compound; symmetry; system; functional; remark; result; experimental value
In₆AlSb₇; Imm2, orthorhombic; neutral vacancy on the In sublattice (V_In) (site 2 of 3), 28-atom cell, from the pure elements; LDA; doubtful: it includes the strain energy of another functional's geometry; formation enthalpy 2.72 eV; -
ordered KSbSe₀.₅Te₁.₅; P1, triclinic; neutral H at an interstitial site (Hᵢ), 32-atom cell, from the pure elements; HSE06; doubtful: it includes the strain energy of another functional's geometry; formation enthalpy 1.26 eV; -
Y₃PO₃; P1̄, triclinic; neutral vacancy on the P sublattice (V_P), 28-atom cell; r2SCAN; -; "mean radial shift ⟨Δr⟩ of the defect's first neighbours (negative if inward) 0.011 Å; maximum host-atom displacement 0.120 Å"; -
Y₂OS₂; P2₁/c, monoclinic; Te at the S position (Te_S) (5-fold site), 1 in 16; PBEsol; -; "calculated widest DOS gap near the Fermi level EF 2.111 eV; calculated highest occupied to lowest unoccupied eigenvalue gap 2.111 eV"; -
FePdNi; I4mm; (100) surface, 6.5 Å film; PBEsol; doubtful: the result may have an error that comes from the set-up or the analysis; largest single-site spin moment (m_max) 3.034 Bohr magnetons; -
chalcopyrite BeSiAs₂; I4̄2d, tetragonal; -; MACE-MPA-0+D3(BJ) (machine-learned potential); -; "elastic constant C44 60.71 GPa; νH 0.282; polycrystalline longitudinal sound velocity 5.986 km/s; vt (polycrystal) 3.300 km/s; Debye temperature from elastic constants 412.6 K"; -
manganese aluminum (MnAl); P4/mmm, tetragonal; Ni at the Mn position (Ni_Mn), 25% Ni; LDA; -; "near-Fermi-level density of states (DOS, window half-width ≈ 0.4 eV) 0.810 states/eV per atom; spin polarisation of the electronic states near the Fermi level -58.55 %; net spin magnetic moment per cell 4.471 Bohr magnetons; largest single-site spin moment (m_max) 1.476 Bohr magnetons"; -
Ta₈Ni; I4/mmm, tetragonal; -; HSE06; doubtful: it includes the strain energy of another functional's geometry; enthalpy of formation -0.02 eV/atom; -
ordered Sr₀.₅Ca₁.₅Ge(110) surface; Pmc2₁, orthorhombic; 8.5 Å film; HSE06; -; calculated energy band gap 0.41 eV; -
L12 VNi₃; -; -; r2SCAN; -; cell volume per atom 11.0 Å^3/atom; VNi3 (I4/mmm): volume 11.31 Å³/atom (diffraction)
HfNb3C2N2; Cm; -; optB88-vdW; doubtful: it includes the strain energy of another functional's geometry; enthalpy of formation -1.08 eV/atom; -
LaRu₄B₄; P4₂/n, tetragonal; Ca at the La position (Ca_La), 1 in 4; MACE-MPA-0 (machine-learned potential); -; substitution energy E_sub 0.89 eV; -
Ba2Zn2PAsO; Cm; (010) surface, 4.0 Å film; HSE06; -; EA 2.23 eV; -
ordered Sr₀.₅Ca₀.₅AsP₂; P1, triclinic; -; r2SCAN; -; enthalpy of formation -0.70 eV/atom; -
BaIrSbO₆(112̄0) surface; P312, trigonal; 5.3 Å film; PBEsol; -; EA 4.70 eV; -
Ti₂In₂N(101̄1) surface; R3̄m, rhombohedral; 10.8 Å film; HISS; -; WF 3.38 eV; -
Na₂InRhO₄; P2/m, monoclinic; Ca at the Na position (Ca_Na) (site 1 of 2), 1 in 8; N12; doubtful; calculated widest DOS gap near the Fermi level EF 0.513 eV; -
SrAuZn₂Ga; I4mm, tetragonal; neutral native Ga interstitial (Gaᵢ), 25-atom cell, from the pure elements; SevenNet-l3i5 (machine-learned potential); -; formation enthalpy 0.33 eV; -
CdInPS; R3m; -; HSE03; -; calculated energy band gap 1.37 eV; -
CoPt5; Cmmm; (010) surface, 17.4 Å film; r2SCAN; -; specific surface energy 1.91 J/m2; -
MnFe₂Co; -; film with its surfaces parallel to the (112̄0) planes, about 7 Å thick, with Re for the outermost Mn; PBEsol; doubtful; magnetization M 0.93 μB per atom; -
rubidium copper trichloride (RbCuCl₃); I4/mmm, tetragonal; neutral vacancy on the Rb sublattice (V_Rb), 40-atom cell; r2SCAN+D4; doubtful; largest single-site spin moment (m_max) 0.280 Bohr magnetons; -
ordered Ge₀.₅Si₂Sn₀.₅C₂; I4̄, tetragonal; -; HISS; -; "calculated widest DOS gap near the Fermi level EF 2.094 eV; calculated highest occupied to lowest unoccupied eigenvalue gap 2.094 eV"; -
YScPd₂; Fm3̄m, cubic; neutral vacancy on the Sc sublattice (V_Sc), 32-atom cell; PBEsol; -; near-Fermi-level density of states (DOS, window half-width ≈ 0.4 eV) 0.626 states/eV per atom; -
Ba₂ZnAsSb; P2₁/m, monoclinic; -; r2SCANh; -; calculated energy band gap 1.13 eV; -
In5As4Sb; Imm2; (100) surface, 6.6 Å film; PBEsol; -; valence band maximum below the vacuum level 4.85 eV; -
infinite-layer SrCuO₂; P4/mmm, tetragonal; Ag at the Cu position (Ag_Cu), 1 in 8; r2SCAN; -; "unit-cell edge length a 3.949 Å; c 3.431 Å; mean distance between the dopant and its 4 nearest neighbours 2.099 Å; volumetric strain based on volume per atom 1.682 %"; -
rock salt cadmium monoxide(001) surface; -; 21.2 Å film; r2SCAN+D4; -; "fraction of incident light absorbed by the unsupported film at 589 nm 5.964 %; fraction of incident light absorbed by the unsupported film at 193 nm 20.64 %"; -
lead carbodiimide (PbCN₂); Pnma, orthorhombic; two-dimensional crystal, 1 layer; HSE12s; -; valence band maximum below the vacuum level 5.03 eV; -
Mg3La2Zn3; R3m; Ga substituting for Zn (site 1 of 3), 1 in 12; r2SCAN; -; substitution energy E_sub -0.38 eV; -
ordered ZnSe₀.₅Te₀.₅(010) surface; Cm, monoclinic; 8.3 Å film; r2SCAN+D4; -; calculated energy band gap 2.29 eV; bulk ZnSe0.5Te0.5 (alloy, F-43m): band gap 2.12 eV
Zn₂Mo₃O₈; P6₃mc, hexagonal; Mn at the Zn position (Mn_Zn) (6-fold site), 1 in 4; PBEsol; doubtful: this method may have relaxed the cell to another structure than the given one; "near-Fermi-level density of states (DOS, window half-width ≈ 0.4 eV) 0.175 states/eV per atom; spin polarisation of the electronic states near the Fermi level 37.23 %"; -